trigonal Li2TiP2 (P-3m1, #164)
functional: r2SCAN meta-GGA
net magnetic moment: 0.00 μB/atom

trigonal CeSnI6 (P-31c, #163)
functional: r2SCAN+rVV10
net magnetic moment: 0.00 μB/atom

tetragonal LiMn3Pd2Sb3 (I-4m2, #119)
functional: GGA-PBE
formation energy: -0.12 eV/atom

TiTaO4 (C2/m)
functional: r2SCAN+U
volume: 11.5 Å³/atom

MgTi2B2N2 (R-3m)
functional: GGA-PBE
formation energy: -1.13 eV/atom

H2PO2Cl (P1)
functional: r2SCAN+D4
volume: 14.8 Å³/atom

hexagonal HoAu3 (P6_3/mmc, #194)
functional: r2SCAN meta-GGA
density: 15.96 g/cm³
energy above competing phases: 43 meV/atom
states at Fermi level: 0.39 per eV per atom

rhombohedral CaZr(BO3)2 (R-3, #148)
functional: GGA-PBE
density: 3.55 g/cm³
energy above competing phases: 3 meV/atom
cohesive energy: 6.86 eV/atom

cubic Ba2InTaO6 (Fm-3m, #225)
functional: r2SCAN meta-GGA
density: 7.72 g/cm³
energy above competing phases: -88 meV/atom
cohesive energy: 6.11 eV/atom

monoclinic CaAl2O4 (P2_1/m, #11), compare: mixture
functional: GGA-PBEsol
volume in PBEsol: 10.32 Å³ per atom
formation energy in PBEsol: -3.123 eV per atom
measured: CaAl2O4 (P21/c): volume 12.73 Å³/atom (diffraction), formation enthalpy -2321.3 kJ/mol (298 K)

PbIr2Se3 (P21)
functional: HSE06 hybrid DFT
theoretical band gap: 0.00 eV

hexagonal LiAuCl2 (P6_3/mmc, #194)
functional: r2SCAN+rVV10
net magnetic moment: 0.00 μB/atom

monoclinic Rb2CuBr6 (C2/c, #15)
functional: r2SCAN+rVV10
formation energy: -0.99 eV/atom

Sr(OCN)2 (Fdd2)
functional: r2SCAN+rVV10
volume: 14.4 Å³/atom

Sc3Pt4Al2 (P-62m)
functional: r2SCAN meta-GGA
density: 10.15 g/cm³
cohesive energy: 5.68 eV/atom
states at Fermi level: 0.72 per eV per atom

trigonal ThS2 (P-3m1, #164)
functional: r2SCAN+rVV10
formation energy: -2.12 eV/atom
measured: ThS2 (Pnma): formation enthalpy -626.3 kJ/mol (298 K)